* SrCo2GeN (Cmcm): r2SCAN cell volume per atom 15 Å³/atom
* B2 CdSc: r2SCAN cell volume per atom 22 Å³/atom
* KZr3O2N2 (P63mc): r2SCAN E_form -2.3 eV per atom
* monoclinic CeS2: r2SCAN cell volume per atom 23 Å³/atom [experiment: CeS2 (Pnma): volume 22.42 Å³/atom (diffraction)]